Simulation summary

When FeZn13 in C2/m (+2.4% biaxial strain in the (001) plane) is calculated with r2SCAN, the volume is 14.3 Å³/atom. As measured, unstrained FeZn13 (C2/m) has a volume of 14.66 Å³/atom (293 K, diffraction).
We ran PBEsol on Zr2Ti2B3 in C2/m and found that its volume is 14.4 Å³/atom.
When MnWP2 in P63/mmc is calculated with SevenNet-0 (machine-learned potential), the volume is 13.0 Å³/atom.
When TaTiPt₁₀ in C2/m, monoclinic is calculated with r2SCAN, the volume is 15.4 Å³/atom.
When TaIr2Co in Ama2 is calculated with HSEsol+SOC, the volume is 13.5 Å³/atom.
When V₂Cr₃ in I4/mmm, tetragonal ((001) plane strained biaxially by -2%) is calculated with PET-OMat-S (machine-learned potential), the volume is 11.9 Å³/atom.
When SnGeSSe in P2₁/m, monoclinic ((001) plane strained biaxially by -2%) is calculated with rev-vdW-DF2, the volume is 23.4 Å³/atom.
We ran WC on hexagonal close-packed Al and found that its volume is 16.5 Å³/atom. Experimentally, Al (Fm-3m) has a volume of 16.41 Å³/atom (diffraction).
When BiFeO₃ in R3c, rhombohedral is calculated with PBEsol (remark: not the ground state), the volume is 11.5 Å³/atom. In experiments on it, the volume is 12.48 Å³/atom (diffraction).
When Sn₆Si₃C in I4̄m2, tetragonal (4 GPa) is calculated with PET-MAD-S 1.6 (machine-learned potential), the volume is 24.6 Å³/atom.
When RbAlAsH in P6₃mc, hexagonal is calculated with r2SCAN, the volume is 23.3 Å³/atom.
We ran r2SCAN on VNb₂TaSi₄ in Pmmm, orthorhombic (12 GPa) and found that its volume is 14.1 Å³/atom.
When BaCu2Se2 in Pnma (+1.5% biaxial strain in the (001) plane) is calculated with PBEsol, the volume is 21.2 Å³/atom. Experiment gives unstrained BaCu2Se2 (Pnma) a volume of 21.78 Å³/atom (diffraction).
When Fe₄PtMn₄ in I4/mmm, tetragonal is calculated with PBEsol, the volume is 11.0 Å³/atom.
When CaAgSb in Pnma, orthorhombic is calculated with PBEsol, the volume is 23.9 Å³/atom. Experiment gives it a volume of 24.75 Å³/atom (diffraction).
We ran MACE-MPA-0 (machine-learned potential) on Nb3PbO6 in P6322 and found that its volume is 14.6 Å³/atom.
When PbSnSe₂ in P4/mmm, tetragonal is calculated with PET-OMAD-S (machine-learned potential), the volume is 27.4 Å³/atom.
When Zr₂FeAl₃ in P6₃/mmc, hexagonal is calculated with MACE-MPA-0 (machine-learned potential) (remark: not the ground state), the volume is 16.5 Å³/atom.
We ran SevenNet-l3i5 (machine-learned potential) on MoNi₉As₂ in P4/mmm, tetragonal ((110) plane strained biaxially by +3.6%) and found that its volume is 12.0 Å³/atom.
We ran r2SCAN on TiHfCr in Imma, orthorhombic and found that its volume is 16.6 Å³/atom.
When TaCu₅ in P6̄2m, hexagonal is calculated with r2SCAN, the volume is 12.6 Å³/atom.
When Zr₂Mo₂C₃N in R3̄m, rhombohedral is calculated with PBEsol, the volume is 11.2 Å³/atom.
We ran HSE06 on Al₂TiN₃ in Cmmm, orthorhombic and found that its volume is 8.7 Å³/atom.
We ran r2SCAN on Ba₆MoW₃O₁₈ in R3, rhombohedral and found that its volume is 14.9 Å³/atom.